First-principles data

rutile SnO2 (space group #136), under biaxial strain of +3% in the (001) plane by PBE+D3 -> theoretical direct band gap 0.560 eV [lab value: unstrained SnO2 (P42/mnm): band gap 3.6 eV (300 K, optical)]
hexagonal ZnTe (space group #186), under biaxial strain of -3.6% in the (0001) plane by HSE06@PBE -> theoretical direct band gap 2.181 eV [lab value: ZnTe (P63mc): band gap 2.3 eV (nanostructure, micro-photoluminescence of single nanowires at room temperature)]
rocksalt BaSe (space group #225), under biaxial strain of +0.5% in the (001) plane by r2SCAN+D4 -> theoretical direct band gap 2.579 eV [lab value: unstrained BaSe (NaCl type, Fm-3m): smallest direct gap 3.66 eV (single crystal, 2 K, direct gap at X point)]
wurtzite BP (space group P63mc) by GFN1-xTB (tight binding) -> theoretical direct band gap 2.621 eV [lab value: BP (F-43m): smallest direct gap 4.25 eV (film, photo- and electroreflectance)]
CdCSe3 (space group #167) by PBEsol -> theoretical direct band gap 0.567 eV
zincblende ZnS (space group #216) by PBEsol -> theoretical direct band gap 2.087 eV [lab value: band gap 3.66 eV (zincblende, 300 K)]
BAl2P2As (space group #119) by revPBE -> theoretical direct band gap 0.812 eV
cubic GaP by HSE06@PBE -> theoretical direct band gap 2.782 eV [lab value: smallest direct gap 2.78 eV (E0 end point of the alloy series)]
antifluorite Rb2Se (space group Fm-3m), -2.25% biaxial strain in the (001) plane, other dimensions held by HSE06@PBE -> theoretical direct band gap 3.096 eV
ordered Sn0.5Ge0.25Si0.25 (space group #115), under biaxial strain of +1.2% in the (001) plane by LDA (remark: doubtful: the gap is so narrow that the bands may be crossed or inverted) -> theoretical direct band gap 0.127 eV
Al3PN2 (space group #119) by r2SCAN -> theoretical direct band gap 1.058 eV
CdP2O6 (space group #162) by r2SCAN -> theoretical direct band gap 5.349 eV
cubic BN, under biaxial strain of +1% in the (110) plane by PBEsol -> theoretical direct band gap 8.484 eV [lab value: BN (hexagonal (layered), P63/mmc): smallest direct gap 6.42 eV (film, 300 K, photocurrent excitation spectroscopy)]
ceria (CeO2) by HSEsol -> theoretical direct band gap 3.653 eV [lab value: smallest direct gap 3.27 eV (cubic fluorite, powder, UV-vis absorption)]
zincblende ZnSe, under biaxial strain of +2% in the (111) plane by HSEsol -> theoretical direct band gap 2.125 eV [lab value: unstrained ZnSe (F-43m): band gap 2.8 eV (bulk)]
rutile-type SiO2 by HSE06@PBE -> theoretical direct band gap 7.540 eV [lab value: optical gap 8.75 eV (single crystal, 290 K, optical absorption threshold)]
ordered Sn0.25Si0.75 (space group #115), -1.6% uniaxial deformation along [100] by HSE06 -> theoretical direct band gap 0.898 eV
macedonite (TiPbO3), (001)-plane biaxial strain: -3%, cell clamped out of plane by PBE (remark: doubtful: it relaxed to a cell whose proportions differ from the given one's by over 8%) -> theoretical direct band gap 2.706 eV
B1 RbCl by GW (G0W0@PBE) -> theoretical direct band gap 7.871 eV [lab value: band gap 8.2 eV (rocksalt, 80 K, direct, Γ15(3/2)-Γ1 interband threshold, optical absorption)]
rhombohedral perovskite NbKO3, +1% strain along the [0001] axis, no transverse cell relaxation by WC -> theoretical direct band gap 3.085 eV
half-Heusler PdTiGe, at 5 gigapascals by LDA -> theoretical direct band gap 1.578 eV
CdZnS2 (space group P63mc) by rev-vdW-DF2 -> theoretical direct band gap 1.265 eV
BeLiP (space group #129) by HSE06@PBE -> theoretical direct band gap 2.310 eV
AlGa2P2Sb (space group #8), keeping the Ga2AlP2As lattice by PBEsol -> theoretical direct band gap 0.590 eV
cubic GaAs, -1.5% strain along the [110] axis, no transverse cell relaxation by PBE0@PBE -> theoretical direct band gap 1.967 eV [lab value: unstrained GaAs (sphalerite, F-43m): band gap 1.42 eV (298 K)]
AuScO2 (space group #194) by GW (G0W0@PBEsol) -> theoretical direct band gap 2.869 eV
wurtzite ZnO, under biaxial strain of +2.4% in the (0001) plane by HSE06+D3(BJ) -> theoretical direct band gap 2.513 eV [lab value: unstrained ZnO (P63mc): band gap 3.2 eV (300 K)]
brucite MgH2O2, under biaxial strain of +2% in the (0001) plane by HSE06@PBE -> theoretical direct band gap 6.189 eV
AlBN2 (space group #160), under biaxial strain of -1.5% in the (0001) plane by LDA -> theoretical direct band gap 3.520 eV
cubic diamond (C), at 16 gigapascals by PBE -> theoretical direct band gap 5.708 eV [lab value: C (diamond, Fd-3m) at ambient pressure: smallest direct gap 7.3 eV (298 K)]
GaAl2NP2 (space group P3m1), -0.75% biaxial strain in the (0001) plane by PBE0 -> theoretical direct band gap 1.560 eV
wurtzite AlN (space group #186) by PBE+D3 -> theoretical direct band gap 4.452 eV [lab value: band gap 6.02 eV]